Calculated properties

DFT (LDA) gives Zn4HgO5 (I4/m) a cell volume per atom of 10.2 Å³/atom.

vdW-DF gives Ca4Si2Se7S (Pm) a cell volume per atom of 27.1 Å³/atom.

r2SCAN+D3(BJ)-ATM gives Ba2SrTiSn2O9 (P-3m1) a cell volume per atom of 13.3 Å³/atom.

DFT-PBEsol predicts that K4Rb2Au4BrCl (I-4m2) has a cell volume per atom of 30.1 Å³/atom.

optB88-vdW predicts that Ta2Mo (P4/mmm) has a cell volume per atom of 17.3 Å³/atom.

DFT-r2SCAN predicts that YLuH4 (P4/nmm) (2 + 2 superlattice) has a cell volume per atom of 11.0 Å³/atom.

DFT-r2SCAN gives Ni2PdSi2 (P4/mbm) a cell volume per atom of 11.9 Å³/atom.

EAM (force field) predicts that Mo3Co (Pm-3n) has a cell volume per atom of 15.3 Å³/atom.

r2SCAN+D3(BJ) gives triiodoborane (P63/m) (at 2 GPa) a cell volume per atom of 33.1 Å³/atom. As measured, BI3 (P63/m) at ambient pressure has a volume of 38.96 Å³/atom (diffraction).

DFT (LDA) gives BaTaNbO6 (Cm) (-0.75% uniaxial strain along [001]) a cell volume per atom of 14.9 Å³/atom.

DFT-r2SCAN gives NaBaLaI6 (P3) a cell volume per atom of 39.0 Å³/atom.

DFT-r2SCAN predicts that RuCoNiAl3 (P4mm) has a cell volume per atom of 12.2 Å³/atom.